Benchmark for Cs3In3(PO4)4 (C2/c)

Volume: calculated: r2SCAN meta-GGA 16.02 Å³/atom | measured: 15.79 Å³/atom (293 K, diffraction)